formula; space group; case; functional; result; expt.
PbGa2MgN4; Pmm2; -; PET-MAD-S 1.6 (machine-learned potential); lowest optical phonon at the zone centre (negative if imaginary) 101.5 cm⁻¹; -
Ba4BiTe2Br; I4/mmm; -; PET-OMat-S (machine-learned potential); lowest optical phonon at the zone centre (negative if imaginary) 37.67 cm⁻¹; -
ordered In1.5Ga0.5S1.5Se1.5; R3; biaxially strained by -2% in the (0001) plane; DFT-PBEsol; lowest optical phonon at the zone centre (negative if imaginary) 46.36 cm⁻¹; -
ordered Hg0.25Zn0.75S; Cm; 2 GPa; DFT-HSE06; lowest optical phonon at the zone centre (negative if imaginary) 34.32 cm⁻¹; -
IrNaF6; R-3m; -; SevenNet-0 (machine-learned potential); lowest optical phonon at the zone centre (negative if imaginary) -82.60 cm⁻¹; -
CuAg2GeTe4; I-42m; -; PET-OMat-S (machine-learned potential); lowest optical phonon at the zone centre (negative if imaginary) 42.71 cm⁻¹; -
ordered AgScS1.5Se0.5; C2; biaxially strained by +2% in the (001) plane; DFT-PBEsol; "lowest optical phonon at the zone centre (negative if imaginary) 20.46 cm⁻¹; mean electronic relative permittivity 7.188; long-wavelength refractive index (mean over directions) 2.681"; -
Ga2Pt3Sr; P6/mmm; -; PET-MAD-S 1.6 (machine-learned potential); lowest optical phonon at the zone centre (negative if imaginary) 69.33 cm⁻¹; -
Ir2Si; Fm-3m; -; DFT-HSE06; lowest optical phonon at the zone centre (negative if imaginary) 152.3 cm⁻¹; -
Sr4BaN2Te2; C2/m; -; DFT-r2SCAN; lowest optical phonon at the zone centre (negative if imaginary) 52.59 cm⁻¹; -
Ga2Al5P4Sb3; R3m; +4.5% biaxial strain in the (11-20) plane; SevenNet-l3i5 (machine-learned potential); lowest optical phonon at the zone centre (negative if imaginary) 33.12 cm⁻¹; -
scandium dioxide (ScO2); C2/m; +3% strain along [100], no Poisson relaxation; DFT-r2SCAN; lowest optical phonon at the zone centre (negative if imaginary) 196.1 cm⁻¹; -
magnesium monoxide (MgO); R3m; -; DFT-r2SCAN; "lowest optical phonon at the zone centre (negative if imaginary) 121.5 cm⁻¹; mean electronic relative permittivity 2.835; long-wavelength refractive index (mean over directions) 1.684; birefringence (extraordinary less ordinary index) 0.009"; "MgO (NaCl type, Fm-3m): electronic permittivity 2.95 (infrared reflectivity oscillator fit); MgO (periclase, Fm-3m): refractive index 1.73 (single crystal, visible)"
Zn2NiCo; P4/mmm; -; HSE03; lowest optical phonon at the zone centre (negative if imaginary) 104.9 cm⁻¹; -
Pt2Ta; Immm; -; PET-MAD-S 1.6 (machine-learned potential); lowest optical phonon at the zone centre (negative if imaginary) 101.6 cm⁻¹; -
Pb3MgSe2Te2; R3m; +1% biaxial strain in the (10-10) plane; DFT-PBEsol; lowest optical phonon at the zone centre (negative if imaginary) 37.43 cm⁻¹; -
Sc4SiSe3; I4/mmm; -2% [100] uniaxial strain; PET-OMAD-S (machine-learned potential); lowest optical phonon at the zone centre (negative if imaginary) 91.25 cm⁻¹; -
ScCuSe2; I-42d; -; PET-OMat-S (machine-learned potential); lowest optical phonon at the zone centre (negative if imaginary) 49.07 cm⁻¹; -
In2NiAgAu2; C2; biaxially strained by +2% in the (010) plane; DFT-PBEsol; lowest optical phonon at the zone centre (negative if imaginary) 33.64 cm⁻¹; -
Cd2MgTe3; P3m1; -; DFT-PBEsol; lowest optical phonon at the zone centre (negative if imaginary) 18.26 cm⁻¹; -
8H-carborundum; -; 4 GPa; r²SCAN+D4; "lowest optical phonon at the zone centre (negative if imaginary) 115.3 cm⁻¹; mean electronic relative permittivity 6.535; long-wavelength refractive index (mean over directions) 2.556; birefringence (extraordinary less ordinary index) 0.031"; "SiC (3C, F-43m) at ambient pressure: electronic permittivity 6.52 (300 K); SiC (8-layer polytype, P63mc): size of the birefringence 0.0377 (doped, at 584 nm, interference fringes in a prism); SiC (phase not stated) at ambient pressure: refractive index 2.64 (at 632 nm)"
AuNi4Sc; F-43m; +3.6% strain along [111], no Poisson relaxation; DFT-r2SCAN; lowest optical phonon at the zone centre (negative if imaginary) 99.21 cm⁻¹; -
CdSe; Fm-3m; -1% biaxial strain in the (001) plane; PET-OMat-S (machine-learned potential); lowest optical phonon at the zone centre (negative if imaginary) 63.93 cm⁻¹; -
RhPt3; Pm-3m; -; DFT-r2SCAN; lowest optical phonon at the zone centre (negative if imaginary) 127.8 cm⁻¹; -